Simulation summary

Compound  Symmetry  Case  Theory  Remark  Result  experimental value
Cu1 Ni1 Si2 Y1  I-4m2  V_Si^{0} center, calculated in a cell of 25 atoms  DFT (PBEsol)  -  density of states within about 0.4 eV of the Fermi level 0.487 states/eV per atom  -
As2 Ga5 P2 Sb1(100) slab  C2  d_slab = 13.4 Å  DFT (PBEsol)  -  surface energy 0.99 J/m2  -
SrAuBi2  -  (100) film, about 7 Å thick (on the ordered crystal's own axes), with Ca for the outermost Sr  HSE06 hybrid DFT  -  calculated band gap 0.00 eV  -
Hf5 Se7 Te1  Cm  -  DFT (PBEsol)  -  volume 23.0 Å³/atom  -
Fe1 La1 Mn1 Si2(100) slab  I-4m2  d_slab = 7.9 Å  DFT (PBEsol)  -  work function 4.04 eV  -
Sr2Sb2O2S3  C2/m  -  DSH  -  calculated widest gap near the Fermi level 1.820 eV; calculated gap between filled and empty levels 1.820 eV  Sr2Sb2O2S3 (P21/c): band gap = 2.44 eV (powder, diffuse reflectance)
Nb1 O8 Ti3  Cm  V_O^{0} center (site 3 of 8), 36-atom simulation cell, with respect to the elemental phases  BEEF-vdW  doubtful: it includes the strain energy of another functional's geometry  formation energy 5.15 eV  -
Nb2 Se3 Ta1  R32  -  SevenNet-l3i5 (machine-learned potential)  -  highest zone-centre vibration of the computed cell 177.7 cm⁻¹  -
LaY4Se5  R-3m  neutral Se vacancy (site 3 of 3), 30-atom cell  r2SCAN meta-GGA  -  density of states within about 0.4 eV of the Fermi level 0.515 states/eV per atom  -
As1 La1 Pt1(11-20) slab  P-6m2  d_slab = 4.3 Å  PET-OMat-S (machine-learned potential)  -  surface energy 1.05 J/m2  -
Pb5 S1 Se5 Sn1  P1  S_Se^{0} center (site 3 of 5), 36-atom simulation cell, with respect to the elemental phases  PET-OMat-S (machine-learned potential)  -  formation energy 0.07 eV  -
Sc4AlN3  P63/mmc  Si substituting for Al, 25% Si  DFT (PBEsol)  -  density of states within about 0.4 eV of the Fermi level 0.253 states/eV per atom  -
Pt1 Ta5(010) slab  Cmmm  d_slab = 13.5 Å  DFT (PBEsol)  -  work function 4.72 eV  -
Cl3 Mn1 Tl1(001) slab  Pnma  d_slab = 14.4 Å  r2SCAN meta-GGA  -  surface energy 0.15 J/m2  -
In3NP2  P3m1  neutral In vacancy (site 4 of 6), 36-atom cell, from the pure elements  SevenNet-l3i5 (machine-learned potential)  -  formation energy 2.65 eV  -
wolframite NiWO4  -  Cu_Ni center, substituted fraction x = 1/4  PBEsol+DMFT  -  largest lasting moment of a d shell in the paramagnet 1.804 μB; largest instantaneous moment of a d shell 1.863 μB  -